Calculated properties

formula	space group	method	volume [Å³/atom]	experiment
antifluorite Li2Se	Fm-3m	r²SCAN	17.9	volume = 18.05 Å³/atom (diffraction)
skutterudite iridium triarsenide	-	AM05	19.0	volume = 18.97 Å³/atom (diffraction)
cesium copper iodide Cs3Cu2I5	No. 62	r2SCAN-L	43.2	volume = 42.61 Å³/atom (diffraction)
monoclinic lithium carbonate	-	r2SCAN+rVV10	9.5	volume = 9.74 Å³/atom (diffraction)
CsBiGeS4	P21/c	GGA-PBE	30.7	volume = 28.72 Å³/atom (153 K, diffraction)
diaspore (aluminum oxyhydroxide)	-	r²SCAN	7.4	volume = 7.37 Å³/atom (diffraction)
sodium hydride (NaH)	No. 225	rev-vdW-DF2	13.9	volume = 14.53 Å³/atom (diffraction)
YCd4O(BO3)3	No. 8	r2SCAN+rVV10	11.8	volume = 11.94 Å³/atom (293 K, diffraction)